- LaReN2 in P4/mmm, no. 123: r²SCAN+rVV10 net magnetic moment μ 0.00 μB per atom
- Mn2SeS in R-3m: DFT-r2SCAN theoretical energy gap 1.53 eV
- La2HgThO6 in R-3m, no. 166, temperature: 300: Boltzmann equation in PET-MAD, on a structure that the potential relaxed and DFT didn't Tr(κL)/3 at room temperature (BTE, ML interatomic potential) 5.03 W/mK, MLIP-BTE average κ_lat at room temperature with no isotope scattering 5.03 W/mK, mean relative phonon linewidth at room temperature (BTE, machine-learning potential) 2.7 %, MLIP-BTE fraction of phonon thermal conductivity arising from intermode tunneling at room temperature 6 %, four-phonon scattering fraction for heat-carrying phonons at room temperature (BTE, MLIP) 4 %, phonon mean free path at 50% cumulative lattice thermal conductivity at room temperature (BTE, machine-learning potential) 43.9 nm
- CdSiP2 (cadmium silicon diphosphide) in I-42d, no. 122: an independent-particle absorption spectrum (r²SCAN+rVV10, shifted to HSE06's gap) 589 nm birefringence 0.032, index of refraction at 589 nm 3.36, theoretical absorption onset relative to the band gap 0.73 eV [experimental value: size of the birefringence 0.051 (chalcopyrite, at 2066 nm, 300 K), refractive index 3.379 (at 632.8 nm, along c, 300 K)]
- LiTm2PS2 in R3m, no. 160, temperature: 300: Boltzmann equation in r²SCAN average κL at room temperature (BTE, r2SCAN) 5.60 W/mK, r2SCAN phonon thermal conductivity κph in the direction of poorest heat conduction at room temperature 1.87 W/mK, ratio of the largest to the smallest principal lattice thermal conductivity at room temperature calculated with r2SCAN 4.0, r2SCAN average phonon linewidth-to-frequency ratio at room temperature 2.1 %, off-diagonal share of the lattice thermal conductivity at room temperature from r2SCAN Boltzmann transport 3 %
- YAlAc2O6 in Fm-3m, no. 225: DFT-r2SCAN electronic contribution to the dielectric constant 4.40, min ω_opt(Γ) -192 cm⁻¹, ω_max(Γ) with LO–TO splitting 774 cm⁻¹
- Mg5InGa in P4/mmm, no. 123: DFT-r2SCAN fraction of incident solar radiation absorbed by a flat surface 32 %, localized surface plasmon resonance quality factor −ε1/ε2 at 250 nm 3.40, R at 250 nm 82 %, visible light transmission (VLT) at 10 nm film thickness 9 %, absolute reflectance anisotropy between polarizations at 250 nm 1 points, principal plasma energy ratio ħω_p,mid/ħω_p,max 1
- BaIrGe3 in I4mm, no. 107: DFT-r2SCAN volume per atom 21.3 Å³/atom
- NaMgBO3 in C2/c, no. 15: r²SCAN+rVV10 min ω_opt(Γ) 85 cm⁻¹, ω_max(Γ) with LO–TO splitting 1421 cm⁻¹
- BaHgO2 in R-3m: DFT-r2SCAN volume per atom 23.8 Å³/atom [experimental value: BaHgO2 (P6322): volume 20.59 Å³/atom (diffraction)]
- TlAlF4 (thallium tetrafluoroaluminate) in P4/mmm, no. 123: DFT-r2SCAN net magnetic moment μ 0.00 μB per atom
- CsBr4Cl in P21/m: r²SCAN+rVV10 with independent particles and HSE06's gap, where absorption reaches 1 per μm (remark: by direct transitions alone, 0.30 eV above the indirect gap) photon energy at which the absorption coefficient reaches 1 μm⁻¹ 3.47 eV
- CsLuO2 in Ima2, no. 46: r²SCAN, of the electrons alone, at long wavelengths refraction index 1.781, refractive index anisotropy (Δn) 0.022
- Sc(CN2)F in Amm2, no. 38: DFT-HSE06 volume per atom 12.7 Å³/atom
- KTaWN4 in I-4: DFT-HSE06 volume per atom 21.0 Å³/atom
- ReC (rhenium monocarbide) in Pm-3m, no. 221: DFT-PBE ΔHf 0.60 eV per atom
- hexagonal barium dibromide in P-62m, no. 189: r²SCAN+rVV10 ΔHf -2.56 eV per atom [experimental value: BaBr2 (Pnma): formation enthalpy -180.4 kcal/mol (298 K)]
- GeCl2 (germanium(II) chloride) in P4_12_12, no. 92: rev-vdW-DF2 density 2.79 g/cc, E_compound − E_competing phases 36 meV atom⁻¹
- LaYAs4 in Cc, no. 9: r²SCAN+rVV10 ΔHf -1.18 eV per atom
- RbNaZrSe3 in C2/c, no. 15: r²SCAN+rVV10 (remark: without LO-TO splitting) ω_max(Γ) 293 cm⁻¹
- Rb3TaO4 in Pmmn, no. 59: DFT-r2SCAN electronic contribution to the dielectric constant 2.57, min ω_opt(Γ) -49 cm⁻¹, ω_max(Γ) with LO–TO splitting 849 cm⁻¹
- CaAuAs in F-43m, no. 216, temperature: 300, doping: 20: DFT-r2SCAN theoretical band gap with SOC (negative for band overlap) 0.00 eV
- defect chalcopyrite CdIn2Se4 in I-4: r²SCAN+rVV10, averaged at 300 K direction-averaged hole mass 0.78 mₑ
- SrPt2B2C in I4/mmm, no. 139: DFT-r2SCAN net magnetic moment μ 0.00 μB per atom
- Zn3Si2S3 in R3m, no. 160: DFT-r2SCAN density 3.59 g/cc, E_compound − E_competing phases 282 meV atom⁻¹, energy of cohesion 3.28 eV per atom
- LiRhAl2 in Fm-3m, no. 225: DFT-r2SCAN ħω_p (r²SCAN) 7.35 eV, r2SCAN square-wire resistivity ρ (w = 8 nm, T = 300 K) 19.4 μΩ-cm, r2SCAN electron-phonon resistivity at 77 K in the Ziman approximation 1.16 μΩ-cm, temperature coefficient of resistivity (TCR) due to electron-phonon scattering at room temperature, calculated with r2SCAN 0.38 % per K, Drude momentum relaxation time at room temperature calculated with r²SCAN 10.4 fs, r2SCAN electrical resistivity anisotropy ratio (max/min) 1
- CuZnP in P63mc: DFT-r2SCAN density 5.55 g/cc, E_compound − E_competing phases 24 meV atom⁻¹, energy of cohesion 3.10 eV per atom, DOS at the Fermi level 0.08 per eV per atom
- Tl8B2Se6BrCl in P3m1, no. 156: DFT-r2SCAN density 6.52 g/cc, energy of cohesion 3.08 eV per atom
- Ruddlesden–Popper Ba3Zr2O7: DFT-HSE06 theoretical energy gap 4.69 eV
- AuZnGa in F-43m, no. 216: r²SCAN, from the optical spectrum Drude plasma energy ħω_p 8.74 eV
- SrU2O7 in R-3m: DFT-HSE06 theoretical energy gap 3.24 eV
- SrS2 (strontium disulfide) in I4/mcm, no. 140: DFT-r2SCAN density 3.50 g/cc, E_compound − E_competing phases 21 meV atom⁻¹